{"compound": "ScNbCo2Sb2", "space_group": "Pmn21", "system": "(010) surface, 8.4 Å film", "method": "r2SCAN", "electron affinity [eV]": 4.17}
{"compound": "monoclinic Al2GaN3", "space_group": "C2/m", "method": "HSE06", "calculated band gap [eV]": 4.31, "experiment": "Al2GaN3 (alloy, P63mc): band gap = 4.87 eV (film, optical transmittance and reflectance)"}
{"compound": "tetragonal As4Pt4Zr3", "space_group": "I-42m", "method": "HSE06", "lattice constant a [Å]": 6.134, "lattice constant c [Å]": 12.03, "density [g/cm³]": 9.935, "mean distance to the nearest neighbour [Å]": 2.617, "mean distance from Pt to its 7 nearest neighbours [Å]": 2.631}
{"compound": "orthorhombic Cl3IPdRb2", "space_group": "Amm2", "method": "HSE06", "formation energy [eV per atom]": -1.47}
{"compound": "orange mercuric iodide", "space_group": "I4_1/amd", "system": "sheet, 1-layer-thick film", "method": "HISS", "mean electron effective mass [electron masses]": 0.42}
{"compound": "monoclinic ordered Si3.5Ge2.5C", "space_group": "C2", "system": "gallium-on-silicon substitution (site 4 of 4), on 1 of 21 sublattice sites", "method": "MACE-MPA-0 (machine-learned potential)", "substitution energy [eV]": 0.00}
{"compound": "orthorhombic AgPd14Rh", "space_group": "Amm2", "system": "neutral rhodium on the palladium site (site 3 of 7), 48-site supercell", "method": "r2SCAN", "remark": "doubtful", "density of states within about 0.4 eV of the Fermi level [states/eV per atom]": 1.240, "spin polarisation near the Fermi level [%]": -36.40, "net spin moment of the cell [μB]": 21.55, "largest spin moment on one atom [μB]": 1.439}
{"compound": "tetragonal barium tungstate", "system": "ruthenium-on-tungsten substitution, on 1 of 8 sublattice sites", "method": "HLE17", "remark": "doubtful", "calculated widest gap near the Fermi level [eV]": 1.351}
{"compound": "Au4Ag2CdSn2", "space_group": "Cm", "method": "PET-OMat-S (machine-learned potential)", "remark": "doubtful: the cell and its end members may not have kept one structure", "energy of mixing from Au4Ag2Cd3 and Au4Ag2Sn3 in the C2/m structure [meV/atom]": 2.743}
{"compound": "D022 InPd3", "system": "tungsten-on-indium substitution, on 1 of 8 sublattice sites", "method": "PBEsol", "substitution energy [eV]": 1.62}
{"compound": "trigonal AlBaHSn(11-20) surface", "space_group": "P3m1", "system": "film thickness 6.9 Å", "method": "mTASK", "ionization potential [eV]": 3.59}
{"compound": "RuCo2PtAl4", "space_group": "R-3m", "system": "(11-20) surface, 4.1 Å film", "method": "HSE06", "remark": "doubtful", "work function [eV]": 4.62}
{"compound": "hexagonal GaLaPd2", "space_group": "P6_3/mmc", "method": "r2SCAN", "density of states within about 0.2 eV of the Fermi level [states/eV per atom]": 0.508}
{"compound": "rhombohedral Sb2Se2Te", "space_group": "R-3m", "system": "sulfur-on-tellurium substitution, on 1 of 7 sublattice sites", "method": "PET-OMat-S+D3(BJ) (machine-learned potential)", "substitution energy [eV]": -0.29}
{"compound": "CrB-type vanadium monoboride(100) surface", "system": "film thickness 7.5 Å", "method": "LDA", "work function [eV]": 4.40}
{"compound": "NbMo3W2CN5", "space_group": "Pm", "method": "MS-B86bl", "remark": "doubtful: it includes the strain energy of another functional's geometry", "energy of mixing from NbW5CN5 and NbMo5CN5 in the Pm structure [meV/atom]": -12.08}
{"compound": "1T-silicon ditelluride", "system": "iodine-on-tellurium substitution, on 1 of 36 sublattice sites", "method": "r2SCAN+D3(BJ)", "lattice constant a [Å]": 3.792, "lattice constant c [Å]": 6.749, "mean distance from the doped site to its 3 nearest neighbours [Å]": 2.988, "change in volume per atom [%]": 0.746}
{"compound": "monoclinic Ag3Au(010) surface", "space_group": "C2/m", "system": "film thickness 4.3 Å", "method": "PBEsol", "remark": "doubtful", "work function [eV]": 4.66}
{"compound": "H2LiN", "system": "neutral lithium vacancy in a sheet, 48-site supercell", "method": "LDA", "remark": "doubtful: the moment doesn't fit the electron count, so bands are partly filled on this k-mesh", "net spin moment of the cell [μB]": 0.667, "largest spin moment on one atom [μB]": 0.033}
{"compound": "tetragonal LiO2RbZn(100) surface", "space_group": "I-4m2", "system": "film thickness 7.0 Å", "method": "r2SCAN", "ionization potential [eV]": 4.53}
{"compound": "tetragonal AlCaSi", "space_group": "I4_1md", "method": "BEEF-vdW", "remark": "doubtful: it includes the strain energy of another functional's geometry", "formation energy [eV per atom]": -0.35}
{"compound": "monoclinic ordered Ga0.6Al0.4P0.8Sb0.1As0.1", "space_group": "Pm", "method": "r2SCAN", "formation energy [eV per atom]": -0.54}
{"compound": "tetragonal AlMnV4", "space_group": "P4/mmm", "system": "niobium-on-vanadium substitution (next to 4 Al, 1 Mn and 9 V), on 1 of 16 sublattice sites", "method": "r2SCAN", "substitution energy [eV]": 0.32}
{"compound": "CaCdI4", "space_group": "C2/m", "method": "r2SCAN+D3(BJ)+SOC", "remark": "doubtful", "mean electron effective mass [electron masses]": 0.60}